CsHgTlCl₆ [P312]; DFT-PBEsol; CBM effective mass: 0.86 m_0
C₁₂H₁₂Cl₄AuN₂ [P1̄], at p = 1.5 GPa; rVV10; volume per atom: 10.9 Å³ per atom
NaUF₆ [R3̄]; PBEsol+SOC; total magnetic moment per atom: 0.10 μB per atom
FePd3 [Pmmn], spins parallel; LDA (VWN); total magnetic moment per atom: 1.04 μB per atom; vs measured: FePd3 (Pm-3m): saturation moment per atom = 1.09 μB (experimental moment per formula unit)
MoPt₂ [P6/mmm]; MACE-MPA-0 (machine-learned potential); formation energy from the elements: -0.19 eV/atom
Ti₇AlN₂ [Fm3̄m]; DFT-HSE06; density of electronic states g(E) within roughly 0.2 eV on either side of the Fermi level: 0.854 states/eV per atom; shear modulus (VRH average): 46.69 GPa; Young's modulus (Voigt–Reuss–Hill average): 129.0 GPa; elastic constant C11: 246.0 GPa; elastic constant C12: 147.9 GPa; elastic constant C44: 45.17 GPa
Cr₂NbVO₈ [Pmmm], in the Ti₂NbVO₈ lattice; BLYP; total magnetic moment per atom: 0.50 μB per atom
CTe₂ [P4₂/mnm], at p = 3 GPa; r²SCAN+rVV10; computed E_g: 0.28 eV
MnN [I4/mmm], +2% biaxial strain in the (001) plane; DFT-PBEsol; total magnetic moment per atom: 0.00 μB per atom
Ba₂CdS₃ [Pnma]; DFT-PBEsol; volume per atom: 27.3 Å³ per atom; vs measured: volume = 27.77 Å³/atom (diffraction)
Mn₂SSe [I4₁/amd]; DFT-PBEsol (remark: not the ground state); total magnetic moment per atom: 2.13 μB per atom
Ta3N5 [Cmcm], -1.5% uniaxial strain along [100]; PET-OMAD-S (machine-learned potential); strain energy per atom: 2.529 meV per atom; axial stress under uniaxial loading (tensile positive): -4.175 GPa
Mg3Au2Zn [Cmmm], -1% uniaxial strain along [010]; SevenNet-l3i5 (machine-learned potential); volume per atom: 18.0 Å³ per atom
ZrTiTe6 [P-1]; HSE06+D3(BJ); density of electronic states g(E) within roughly 0.4 eV on either side of the Fermi level: 0.236 states/eV per atom
Sr₅BiPO₂ [Cm]; DFT-r2SCAN (remark: doubtful: two programs disagree under PBEsol); average nearest-neighbor distance: 2.615 Å; d_avg (Sr site to first-shell neighbours): 2.593 Å
MgHg₃S₂Se₂ [R3m], in the MgPb₃S₂Se₂ lattice; DFT-PBEsol; density of electronic states g(E) within roughly 0.2 eV on either side of the Fermi level: 0.111 states/eV per atom